Calculated properties

Crystal & Space group & Functional & Formation energy from the elements [eV per atom] & lab value \\
\hline
Rb2TeS4 & C2 & r2SCAN+rVV10 & -0.65 & - \\
ZrNbCu & P4/nmm & r2SCAN meta-GGA & -0.08 & - \\
LiMnAlF6 & P321 & r2SCAN+rVV10 & -3.46 & - \\
Cs4SiS4 & P42/nmc & r2SCAN meta-GGA & -1.37 & - \\
AlGeSe3 & R-3 & rev-vdW-DF2 & -0.55 & - \\
CrTeCl & Pmmn & r2SCAN+rVV10 & -0.92 & - \\
Y2Mn2Co15 & R-3m & r2SCAN meta-GGA & -0.11 & - \\
astrakhanite (Na2Mg(SO4)2·4H2O) & - & r2SCAN+rVV10 & -1.62 & - \\
Ba2P2O7 & Pnma & r2SCAN meta-GGA & -3.02 & - \\
Ca2BeN2 & I4/mmm & r2SCAN meta-GGA & -1.15 & - \\
CoAuSe4 & P2/m & r2SCAN meta-GGA & -0.22 & - \\
Na3(BH4)2 & R-3m & r2SCAN meta-GGA & -0.32 & - \\
AlN (aluminum nitride) & F-43m & r2SCAN+rVV10 & -1.65 & AlN (P63mc): formation enthalpy -318 kJ/mol (298 K, Kubaschewski thermochemical tables) \\
Rb3AlO3 & C2/m & r2SCAN meta-GGA & -2.11 & - \\
Sc4AsS3 & I4/mmm & r2SCAN meta-GGA & -1.99 & - \\
MgGeN2 (magnesium germanium nitride) & I-42d & r2SCAN meta-GGA & -0.71 & - \\